Within HSE06, Hf2TaNbGe2 in P-4m2 is found to have a computed VBM–CBM gap of 0.00 eV.
Within PBEsol, Ca₂LaTaO₆ in R3̄ is found to have an average volume per atom of 14.2 Å^3/atom.
Within PET-OMAD-S+D3(BJ) (machine-learned potential), Ba₂SrCl₆ in P6̄2m is found to have a ΔH_f of -2.74 eV/atom.
Cu₂GeSSe₂ in Cmc2₁ (biaxial ε_∥ = +2.4%, (010) plane) was studied in r2SCAN, where its elastic strain energy equals 9.333 meV/atom and its direction-averaged in-plane stress σ_ip (positive for tension) equals 2.974 GPa.
Within r2SCAN, Ba₅In in P4/mmm (biaxial ε_∥ = -1.2%, (100) plane) is found to have an average volume per atom of 56.2 Å^3/atom.
Within HSE06, ZrRuFeSn in F4̄3m is found to have a computed VBM–CBM gap of 1.28 eV.
Sc2TeSe in P-6m2 (+1.5% uniaxial strain along [0001]) was studied in r2SCAN, where its in-plane ρλ product equals 25.49 10⁻¹⁶ Ω m², its ρλ along the c-axis equals 17.98 10⁻¹⁶ Ω m², its elastic strain energy equals 1.333 meV/atom and its uniaxial stress (+ tensile, − compressive) equals 1.256 GPa.
hexagonal FeGe in P6/mmm was studied in HSEsol, where its computed VBM–CBM gap equals 0.00 eV. Experiment gives it a band gap of 0 eV (hexagonal kagome (CoSn type), metallic, no gap).
Within HSE06, RbSnH in P2₁/m is found to have an average volume per atom of 31.0 Å^3/atom.
Within PBEsol+D3, PSF3 in Pmn21 (at 1 GPa) (remark: without LO-TO splitting) is found to have a highest Γ-point phonon frequency of 919 1/cm.
Within r²SCAN+SOC, In4N2PAs in R3m is found to have an average volume per atom of 20.9 Å^3/atom.
Within PBEsol, La₄Pd₃O₈ in I4/mmm (biaxial ε_∥ = +1.6%, (001) plane) (remark: without LO-TO splitting) is found to have a highest Γ-point phonon frequency of 542 1/cm.
TiTaMnNi in F4̄3m (constrained to the TiTaMnIr lattice) was studied in r2SCAN, where its avg. NN distance r_NN equals 2.668 Å and its average distance from the Ni site to its 8 nearest neighbors equals 2.668 Å.
CoAuSn₂ in P3̄m1 was studied in PBEsol, where its ΔH_f equals -0.18 eV/atom.
Al2Ga4As3Sb3 in P3m1 was studied in PET-OMat-S+D3(BJ) (machine-learned potential), where its ΔH_f equals -0.18 eV/atom.
Within PBEsol, MnFe₂Pd₃ in P4/mmm (remark: not the ground state) is found to have an elastic stiffness c13 of 150.0 GPa, an elastic stiffness c33 of 266.1 GPa, an elastic stiffness c44 of 105.6 GPa, a max. atomic spin moment m_s of 3.733 μ_B, a ν_H of 0.307 and a polycrystalline longitudinal sound velocity of 5.379 km s⁻¹.
LaPd₅Al₂ in I4/mmm was studied in PBEsol, where its bulk modulus equals 140 GPa.
Al2TeS2 in Cc was studied in vdW-DF-cx (remark: doubtful: it includes the strain energy of another functional's geometry), where its excess enthalpy over a mechanical mixture of Cc Al₂Te₃ and Cc Al₂S₃ equals 41.42 meV/atom.
hexagonal gadolinium oxide in P3̄m1 (shear strain of +1.12% between the [11̄00] and [0001] directions) was studied in TASK, where its magnetization M equals 2.80 μB/atom.
Within OFR2, BaLaSn₂O₆ in Fm3̄m (constrained to the BaLaAl₂O₆ lattice) (remark: doubtful: the average over energy may be far from the value at the Fermi level itself, and can even change the other way) is found to have a near-Fermi-level density of states (DOS, window half-width ≈ 0.2 eV) of 0.535 states/eV per atom.
CuSiTe₃ in R3̄ was studied in HSE06+D3(BJ), where its ΔH_f equals 0.02 eV/atom.
Within PET-MAD-S 1.6 (machine-learned potential), Ge₄Sn₂S₄TeSe in Cm (biaxial ε_∥ = -1.5%, (001) plane) (remark: doubtful: it relaxed to a cell whose proportions differ from the given one's by over 8%; without LO-TO splitting) is found to have a highest Γ-point phonon frequency of 270 1/cm.
Within PBEsol, GaB₃As₃P in P3m1 is found to have a ΔH_f of 0.01 eV/atom.
CuAl2-type Ta₂Ni was studied in HISS, where its near-Fermi-level density of states (DOS, window half-width ≈ 0.4 eV) equals 0.634 states/eV per atom.